Simulation summary

The (010) surface of InGa2P2As (space group Imm2) (8.0 Å film) was studied in PW91, where its calculated minimum direct band gap equals 1.120 eV.
NbW (space group P2₁/m, monoclinic) was studied in PET-MAD-S 1.6 (machine-learned potential), where its formation energy from the elements equals -0.04 eV per atom.
Nb₃Mo₃Al₂ (space group Pmm2, orthorhombic) was studied in GGA-PBEsol, where its Hill-averaged shear modulus GH equals 94.06 GPa, its aggregate Young's modulus Y (VRH) equals 244.7 GPa and its Poisson's ratio from the Hill-averaged bulk and shear moduli equals 0.300.
Within GGA-PBEsol, KTaO3 (space group P4mm) is found to have a cell volume per atom of 12.7 Å³ per atom. Experiment gives KTaO3 (Pm-3m) a volume of 12.69 Å³/atom (298 K, diffraction).
The (001) surface of FeF₂ (space group P4₂/mnm, tetragonal) (4.2 Å thick) was studied in GGA-PBE (remark: not the ground state; doubtful: it includes the strain energy of another functional's geometry), where its specific surface energy equals 0.48 J m-2.
The Fᵢ⁰ defect in sphalerite ZnTe (32-atom supercell, elemental reference states) was studied in SevenNet-l3i5 (machine-learned potential), where its formation energy E_f equals -1.84 eV.
The (112̄0) surface of TiSiC₂ (space group P3m1, trigonal) (9.7 Å thick) was studied in r²SCAN, where its valence band maximum below the vacuum level equals 4.36 eV.
The (110) surface of NaCl-type NaBr (10.6 Å thick) was studied in SCAN, where its valence band maximum below the vacuum level equals 6.25 eV.
Within GGA-PBE, the Sn_In defect in H₂InCrO₄ (space group Pm, monoclinic) (1/4 substitution) is found to have a ΔE_sub of 1.25 eV.
The (101) surface of Ba3In2O6 (space group I4/mmm) (4.1 Å film) was studied in GGA-PBEsol, where its specific surface energy equals 0.71 J m-2.
Within r²SCAN, Sc2YInAl2N6 (space group P1) is found to have a cell volume per atom of 13.5 Å³ per atom.
Within r²SCAN, AuCuAl₄ (space group Cmme, orthorhombic) is found to have a cell volume per atom of 15.9 Å³ per atom.
Within GGA-PBEsol, the (100) surface of LaCu₂Si₂ (space group I4/mmm, tetragonal) (4.1 Å thick) is found to have a specific surface energy of 1.59 J m-2.
In2Ga4ScAlO12 (space group P1) was studied in GGA-PBE, where its mixing enthalpy with respect to Cm InGa₂AlO₆ and Cm InGa₂ScO₆ equals 5.033 meV atom⁻¹.
A nanosheet of GeH was studied in GGA-PBEsol, where its cell length a equals 4.014 Å and its separation of the outermost nuclei along the surface normal equals 3.858 Å.
The (001) surface of trirutile CoTa₂O₆ (4.5 Å thick) was studied in r²SCAN, where its magnetic moment per atom equals 0.33 μB/atom.